{"compound": "tetragonal Al4 Co5 Ta1", "space_group": "P4/mmm", "method": "LDA", "remark": "doubtful: it includes the strain energy of another functional's geometry", "formation energy per atom [eV atom⁻¹]": -0.61}
{"compound": "cubic Nb1 Ni1", "space_group": "Pm-3m", "method": "RPA@r²SCAN", "remark": "doubtful: it includes the strain energy of another functional's geometry", "formation energy per atom [eV atom⁻¹]": -0.01, "measured": "Nb6.5Ni6.5 (alloy, R-3m): formation enthalpy = -293.8 kJ/mol (calorimetry)"}
{"compound": "trigonal C1 N1 V1 W1", "space_group": "P3m1", "method": "PBEsol", "formation energy per atom [eV atom⁻¹]": -0.49}
{"compound": "GeSi8C", "space_group": "R3m", "method": "r2SCAN", "formation energy per atom [eV atom⁻¹]": 0.20}
{"compound": "ZrTe", "space_group": "P-6m2", "method": "r2SCAN", "formation energy per atom [eV atom⁻¹]": -1.05}
{"compound": "MoPt2Te6", "space_group": "C2/m", "method": "rev-vdW-DF2", "formation energy per atom [eV atom⁻¹]": -0.18}
{"compound": "tetragonal Ni3 P2", "space_group": "P-4m2", "method": "PET-OMat-S (machine-learned potential)", "formation energy per atom [eV atom⁻¹]": -0.42}
{"compound": "orthorhombic Cl2 H5 N1", "space_group": "Imm2", "method": "SevenNet-l3i5+D3(BJ) (machine-learned potential)", "formation energy per atom [eV atom⁻¹]": -0.65}
{"compound": "tetragonal Ca1 O4 Sb2", "space_group": "I4/mmm", "method": "HSE06", "remark": "doubtful: it includes the strain energy of another functional's geometry", "formation energy per atom [eV atom⁻¹]": -1.63}
{"compound": "orthorhombic Sc2 Sn3", "space_group": "Immm", "method": "r2SCAN", "formation energy per atom [eV atom⁻¹]": -0.47}
{"compound": "Mg4PbSiO8", "space_group": "P3m1", "method": "rMS-RPBEl", "formation energy per atom [eV atom⁻¹]": -2.12}
{"compound": "rhombohedral Fe3 Ni1 S6", "space_group": "R-3", "method": "PBEsol", "formation energy per atom [eV atom⁻¹]": -0.46}